With SevenNet-l3i5 (machine-learned potential), we obtain for Sr2AsF [P4/mmm] an atomic volume of 26.5 Å3/atom.

As measured, ZrN (Fm-3m) has a volume of 11.99 Å³/atom (diffraction). Calculations on rock-salt zirconium(III) nitride with GGA-PBE yield an atomic volume of 12.2 Å3/atom.

Calculations on ordered Hf0.5Ti0.5Si [Cmmm] with GGA-PBEsol yield an atomic volume of 15.6 Å3/atom.

Calculations on CdZn2O3 [I-4m2] (+0.75% biaxial strain in the (001) plane) with LDA yield an atomic volume of 12.5 Å3/atom.

Experiment gives V4SrCs2O12 (P4/mmm) a volume of 18.40 Å³/atom (diffraction). With GGA-PBEsol, we obtain for V4SrCs2O12 [P4/mmm] an atomic volume of 18.3 Å3/atom.

Calculations on ordered HgS0.5Se0.5 [P3m1] with MACE-MPA-0 (machine-learned potential) yield an atomic volume of 29.1 Å3/atom.

Calculations on ordered Ga1.5Al0.5NAs [Cmm2] (+0.5% biaxial strain parallel to (001)) with GGA-PBEsol yield an atomic volume of 16.3 Å3/atom.

With GGA-PBEsol, we obtain for AgInO [Cmme] an atomic volume of 18.0 Å3/atom.

With revTPSS, we obtain for AsTe [Fm-3m] (+1% biaxial strain parallel to (001)) an atomic volume of 25.7 Å3/atom.

Calculations on Sn2Si3Ge5 [I-4m2] (-1.2% biaxial strain in the (001) plane) with GFN1-xTB (tight binding) yield an atomic volume of 24.6 Å3/atom.

Calculations on PbTi2Ba3O9 [Amm2] (under an applied pressure of 8 GPa) with CHGNet 0.3.0 (machine-learned potential) yield an atomic volume of 13.5 Å3/atom.

With GGA-PBEsol, we obtain for CdHg2Zn2Te5 [Imm2] (+0.75% uniaxial strain along [100]) an atomic volume of 31.8 Å3/atom.